DFT results

- KP3Si3 [Pmn21, orthorhombic]: r2SCAN+rVV10 calculated band gap 1.11 eV
- Po2O3(SO4) [Pmn21]: HSE06 hybrid DFT calculated band gap 4.46 eV
- Pd2SbTm5 [I4/mcm, tetragonal]: r2SCAN meta-GGA (remark: 4f levels left out) calculated band gap 0.00 eV
- N2NaRe [P63/mmc, hexagonal]: HSE06 hybrid DFT calculated band gap 0.70 eV
- CdNa2S2 [P-4m2, tetragonal], start: r²SCAN: GW (G₀W₀@r2SCAN) calculated band gap 3.03 eV
- Na2SnTeO6 [P6322]: r2SCAN meta-GGA calculated band gap 3.42 eV
- Cd2Cl2O [P-3m1, trigonal]: HSE06 hybrid DFT calculated band gap 2.52 eV
- Cs2AgSbCl6 [R-3m]: r2SCAN+rVV10 calculated band gap 2.18 eV
- NaS2Tm [R-3m, rhombohedral]: r2SCAN meta-GGA (remark: 4f levels left out) calculated band gap 2.74 eV
- AlCuGeTe4 [I-4, tetragonal]: HSE06 hybrid DFT calculated band gap 0.80 eV
- NdNiSb [P4/nmm, tetragonal]: r2SCAN meta-GGA (remark: 4f levels left out) calculated band gap 0.00 eV
- Ga8Rh7 [Pm-3m, cubic]: r2SCAN meta-GGA calculated band gap 0.00 eV
- MgTe2Zn [I-42d, tetragonal]: HSE06 hybrid DFT calculated band gap 2.77 eV
- ClNTh [P4/nmm, tetragonal]: HSE06 hybrid DFT calculated band gap 3.58 eV [experiment: band gap 3.79 eV (UV-vis diffuse reflectance)]
- I2NbO [C2, monoclinic]: HSE06 hybrid DFT calculated band gap 1.69 eV [experiment: I2NbO (C2): optical gap 1.74 eV (nanostructure, 100 nm, optical absorption)]
- TlOCl [R-3m]: HSE06 hybrid DFT calculated band gap 1.91 eV
- BiNO4 [Pcca, orthorhombic]: HSE06 hybrid DFT calculated band gap 4.09 eV
- CuZn2Te3 [Cmc21]: DFT (PBE) calculated band gap 0.00 eV
- LiCdBO3 [P-6]: r2SCAN meta-GGA calculated band gap 2.73 eV
- Na4O4Pb [P-1, triclinic]: DD-r2SCANH with spin-orbit coupling calculated band gap 4.27 eV
- Cl2OPo [P21/m, monoclinic]: DD-r2SCANH with spin-orbit coupling calculated band gap 3.93 eV
- Li3SrAlS4 [P21/m]: HSE06 hybrid DFT calculated band gap 4.35 eV
- BeCaO2 [P3121, trigonal]: r2SCAN+rVV10 calculated band gap 5.84 eV
- H5MgNa3 [P4/mbm, tetragonal]: r2SCAN meta-GGA calculated band gap 3.92 eV